DFT results

Task: estimate the r²SCAN result for Zn<sub>6</sub>S<sub>3</sub>Se<sub>2</sub>Te (space group P3m1).
Answer: lattice constant a 3.961 Å and c-axis lattice parameter 19.45 Å

Task: estimate the r²SCAN result for AlAsO4 (space group Cmmm).
Answer: V/N 8.9 A^3/atom
Measurements on AlAsO4 (P3121) find a volume of 13.68 Å³/atom (diffraction).

Q: What does MACE-MPA-0 (machine-learned potential) give for the neutral S self-interstitial in Zn<sub>5</sub>MgS<sub>5</sub>Se (space group Cm) (vs. pure elements, 36 atoms/cell)?
A: The E<sub>f</sub> is 1.73 eV.

Task: estimate the r²SCAN result for Sc substituting for Ca (9-fold site) in Ca2MgAsSb (space group Cmc21) (1 in 12).
Answer: theoretical widest DOS gap near the Fermi level E<sub>F</sub> 1.271 eV and theoretical occupied-unoccupied gap 0.000 eV